Computed values

Within RPBE, the (001) surface plane of Ba4Zn3Al (Pmm2) (remark: on the first side of (001), N next to Ba, H to Ba and Zn) is found to have a barrier to splitting gaseous NH3 in RPBE of 0.60 eV, a barrier to splitting adsorbed NH3 in RPBE of 0.99 eV, a transition-state energy for splitting NH3 in RPBE of 0.598 eV and an energy of NH3's fragments side by side in RPBE of -1.15 eV. Within DFT-PBEsol, Y3ZnN (Pm-3m) is found to have a volume of 21 Å³/atom. In3PS3 (Pmn2_1) was studied in r2SCAN+rVV10, where its bulk modulus equals 33 GPa. The (11-20) surface plane of CaAlSiH (P3m1) was studied in DFT-r2SCAN, where its surface energy equals 1.0 J/m2. Within r2SCAN+U+rVV10, nickel metasilicate (R-3) is found to have a net magnetic moment of 0.0 μB/atom. Cu3Au-type HfIr3 was studied in DFT-r2SCAN, where its volume equals 15 Å³/atom. Experimentally, it has a volume of 15.23 Å³/atom (diffraction). Within rev-vdW-DF2, ZrGeTe4 (Cmc2_1) is found to have a volume of 30 Å³/atom. Experiment gives it a volume of 29.04 Å³/atom (150 K, diffraction). BaGa2O3S (Imm2) was studied in DFT-r2SCAN, where its shear modulus equals 36 GPa and its Young's modulus equals 91 GPa. Within DFT-r2SCAN, Hf8Ti15OsO48 (P1) (remark: the magnetic order is undecided) is found to have a net magnetic moment of 0.0 μB/atom. Cu2AlBS4 (I-4) was studied in DFT-HSE06, where its calculated least direct gap equals 3.00 eV. defect chalcopyrite mercury selenogallate was studied in DFT-HSE06, where its calculated band gap equals 1.9 eV. Measurements on it find a band gap of 1.95 eV. Within DFT-r2SCAN, the (311) surface plane of double perovskite strontium aluminum tantalate (Fm-3m) is found to have an ionization energy of 5.2 eV. Within DFT-r2SCAN, Zn3BeSe4 (I-42m) is found to have a density of 5.10 g/cm³, an energy above competing phases of 10 meV/atom and a cohesive energy of 3.15 eV/atom. PdPt15Si24 (P3m1) was studied in DFT-r2SCAN, where its formation energy equals -0.5 eV/atom. SrSb2S4 (P21/c) was studied in DFT-HSE06, where its calculated band gap equals 2.1 eV. Within DFT-HSE06, Li2Zn2Mo2O9 (P-3c1) is found to have a calculated band gap of 3.7 eV. ScNi3Si2 (C2/m) was studied in DFT-r2SCAN (remark: the magnetic order is undecided), where its largest atomic moment equals 0.17 μB, its magnetisation equals 0.03 T, its size of the spin polarisation at Fermi level equals 5 % and its lead of parallel spins over the best other order equals 3 meV per magnetic atom. Within DFT-r2SCAN, Mg3Nb2O8 (C2/m) is found to have a volume of 12 Å³/atom. Within vdW-DF-cx, rhodium diarsenide (P2_1/c) is found to have a volume of 17 Å³/atom. Ga2AsSe (P4/mmm) was studied in DFT-PBEsol, where its shear modulus equals 45 GPa and its Young's modulus equals 112 GPa. Within DFT-PBEsol, Sc6GeS5 (C2/m) (compare: mixture) is found to have a volume in PBEsol of 17.59 Å³ per atom and a formation energy in PBEsol of -1.836 eV per atom. Within r2SCAN+rVV10, the (120) surface plane of CdBeTe2 (Pna2_1) is found to have a surface energy of 0.4 J/m2. Cd2Ga2Se5 (R3m) was studied in r2SCAN+rVV10, where its net magnetic moment equals 0.0 μB/atom. Cs2PdAuBr6 (I4/mmm) was studied in r2SCAN+rVV10, where its shear modulus equals 16 GPa and its Young's modulus equals 41 GPa.